First-principles data

AgSbS2 [P2/c], (001) surface, 10.8 Å film; HSEsol; computed minimum direct band gap: 2.043 eV; vs observed: bulk AgSbS2 (miargyrite, monoclinic, Cc): band gap 1.72 eV (powder, diffuse reflectance spectroscopy)
In2Al3P5 [C2]; HSEsol; computed minimum direct band gap: 2.751 eV